First-principles data

formula  symmetry  system  theory  result  measured
Zr₃Se₄Te₂  P-3m1  -  r²SCAN+rVV10  lattice constant a 3.852 Å; lattice constant c 19.20 Å; density 5.686 g/cm³; mean distance to the nearest neighbour 2.737 Å  -
Co-Pd compound CoPd₃  P4/mmm  +2% biaxial strain in the (001) plane  PBEsol  lattice constant a 2.750 Å; lattice constant c 7.317 Å; density 11.35 g/cm³; mean distance to the nearest neighbour 2.617 Å; shortest distance from Co to its first shell of neighbours 2.573 Å; longest distance from Co to its first shell of neighbours 2.750 Å  -
GeSb₂Se₄  R-3m  -2.25% uniaxial strain along [0001]  r²SCAN+rVV10  lattice constant a 4.026 Å; lattice constant c 37.90 Å; density 5.919 g/cm³; mean distance to the nearest neighbour 2.793 Å; shortest distance from Se to its first shell of neighbours 2.784 Å; longest distance from Se to its first shell of neighbours 2.989 Å  -
LiScTe2  P-3m1  -  r2SCAN  lattice constant a 4.148 Å; lattice constant c 6.986 Å; density 4.899 g/cm³; mean distance to the nearest neighbour 2.951 Å; mean distance from Sc to its 6 nearest neighbours 2.937 Å  -
TiGeO₄  I-4m2  -3.6% biaxial strain in the (110) plane  r2SCAN  lattice constant a 3.707 Å; lattice constant c 9.265 Å; density 4.824 g/cm³; mean distance to the nearest neighbour 1.873 Å; shortest distance from Ti to its first shell of neighbours 1.911 Å; longest distance from Ti to its first shell of neighbours 1.973 Å  -
cubic strontium titanium oxide  -  -  r2SCAN  lattice constant a 3.907 Å; density 5.109 g/cm³; mean distance to the nearest neighbour 2.115 Å; mean distance from Sr to its 12 nearest neighbours 2.763 Å  a = 3.905 Å, density = 5.1 g/cm³ (synthetic, specific gravity)
orthorhombic lanthanum tantalate  -  +1% uniaxial strain along [010]  r2SCAN  lattice constant a 3.950 Å; lattice constant b 14.86 Å; lattice constant c 5.630 Å; density 7.715 g/cm³; mean distance to the nearest neighbour 2.025 Å; shortest distance from La to its first shell of neighbours 2.392 Å  LaTaO4 (Cmc21): a = 3.948, b = 14.688, c = 5.679 Å (diffraction, on the paper's own axes)
La-Al-Sn compound LaAlSn  P-6m2  -  r2SCAN  lattice constant a 4.581 Å; lattice constant c 4.424 Å; density 5.878 g/cm³; mean distance to the nearest neighbour 2.913 Å  -
Ag₂HgGeSe₃Te  Cm  -  r2SCAN  lattice constant a 8.622 Å; lattice constant b 8.448 Å; lattice constant c 7.423 Å; density 6.361 g/cm³; mean distance to the nearest neighbour 2.520 Å; β of the conventional cell 124.5 °  -
Pt-Cu-Al compound Pt₂CuAl  P4/mmm  -  r2SCAN  lattice constant a 3.967 Å; lattice constant c 3.495 Å; density 14.51 g/cm³; mean distance to the nearest neighbour 2.643 Å  -
MgHf₃N₄ (magnesium hafnium nitride)  Pm-3m  -  r2SCAN  lattice constant a 4.472 Å; density 11.43 g/cm³; mean distance to the nearest neighbour 2.236 Å  -
rhombohedral antimony tritelluride  R-3m  -0.8% uniaxial strain along [1-100]  r²SCAN+D3(BJ)  lattice constant a 4.257 Å; lattice constant c 31.05 Å; density 6.372 g/cm³; mean distance to the nearest neighbour 3.023 Å; shortest distance from Te to its first shell of neighbours 2.989 Å; longest distance from Te to its first shell of neighbours 3.161 Å  unstrained Sb2Te3 (R-3m): density = 6.5 g/cm³ (300 K); unstrained Sb2Te3 (tetradymite type, R-3m): a = 4.25, c = 30.4 Å (hexagonal axes)
Ag₂PbBr₄ (silver lead bromide)  C2/m  +1.5% biaxial strain in the (010) plane  PBEsol  lattice constant a 13.62 Å; lattice constant b 4.421 Å; lattice constant c 7.575 Å; density 5.582 g/cm³; mean distance to the nearest neighbour 2.660 Å; shortest distance from Pb to its first shell of neighbours 3.012 Å  -
ordered Ge₀.₇₅Si₀.₂₅  P3m1  -2% biaxial strain in the (0001) plane  r2SCAN  lattice constant a 3.869 Å; lattice constant c 6.557 Å; density 4.804 g/cm³; mean distance to the nearest neighbour 2.390 Å; shortest distance from Ge to its first shell of neighbours 2.378 Å; longest distance from Ge to its first shell of neighbours 2.457 Å  -
B₇N₄P₃  I-4m2  -  r2SCAN  lattice constant a 2.851 Å; lattice constant c 28.05 Å; density 3.271 g/cm³; mean distance to the nearest neighbour 1.730 Å; shortest distance from N to its first shell of neighbours 1.659 Å; longest distance from N to its first shell of neighbours 1.669 Å  -
nickel(II) orthosilicate spinel  -  -1.5% biaxial strain in the (111) plane  HSE06  lattice constant a 8.001 Å; density 5.436 g/cm³; mean distance to the nearest neighbour 1.761 Å; shortest distance from Si to its first shell of neighbours 1.647 Å; longest distance from Si to its first shell of neighbours 1.650 Å; strain normal to the (111) plane 1.254 %  unstrained Ni2SiO4 (γ (spinel), Fd-3m): a = 8.043 Å (296 K, X-ray diffraction), density = 5.348 g/cm³ (296 K, X-ray diffraction)
YInGa2N4  I-4  -3.6% biaxial strain in the (001) plane  r2SCAN  lattice constant a 4.714 Å; lattice constant c 9.766 Å; density 6.108 g/cm³; mean distance to the nearest neighbour 2.014 Å; shortest distance from In to its first shell of neighbours 2.159 Å; longest distance from In to its first shell of neighbours 2.159 Å  -
Y-Sc-Pt-Pd compound Y₂ScPt₆Pd₃  C2/m  -0.75% biaxial strain in the (010) plane  r2SCAN  lattice constant a 9.929 Å; lattice constant b 5.746 Å; lattice constant c 6.971 Å; density 14.30 g/cm³; mean distance to the nearest neighbour 2.810 Å; shortest distance from Y to its first shell of neighbours 2.849 Å  -
LuFeNO  P4/mmm  -  r2SCAN  lattice constant a 3.311 Å; lattice constant c 4.314 Å; density 9.158 g/cm³; mean distance to the nearest neighbour 2.157 Å  -
GaB₃Sb₂As₂  Cm  +2% uniaxial strain along [010]  r2SCAN  lattice constant a 12.21 Å; lattice constant b 3.755 Å; lattice constant c 6.482 Å; density 5.623 g/cm³; mean distance to the nearest neighbour 2.199 Å; shortest distance from B to its first shell of neighbours 2.104 Å  -
Ca₄GeSe₅  I4  -  PBEsol  lattice constant a 9.219 Å; lattice constant c 5.831 Å; density 4.207 g/cm³; mean distance to the nearest neighbour 2.836 Å  -
LaH2Br  R-3m  -  HSE06+D3  lattice constant a 4.020 Å; lattice constant c 32.07 Å; density 4.902 g/cm³; mean distance to the nearest neighbour 2.523 Å; shortest distance from H to its first shell of neighbours 2.332 Å; longest distance from H to its first shell of neighbours 2.687 Å  -
zinc-blende aluminum arsenide  F-43m  -  r2SCAN  lattice constant a 5.678 Å; density 3.697 g/cm³; mean distance to the nearest neighbour 2.459 Å; shortest distance from Al to its first shell of neighbours 2.459 Å; longest distance from Al to its first shell of neighbours 2.459 Å  a = 5.66 Å (zincblende, 291 K), density = 3.76 g/cm³ (cubic, 300 K)
TiMnRhGe (titanium manganese rhodium germanide)  F-43m  -  HSE06  lattice constant a 5.928 Å; density 8.874 g/cm³; mean distance to the nearest neighbour 2.567 Å; shortest distance from Ge to its first shell of neighbours 2.567 Å; longest distance from Ge to its first shell of neighbours 2.567 Å  -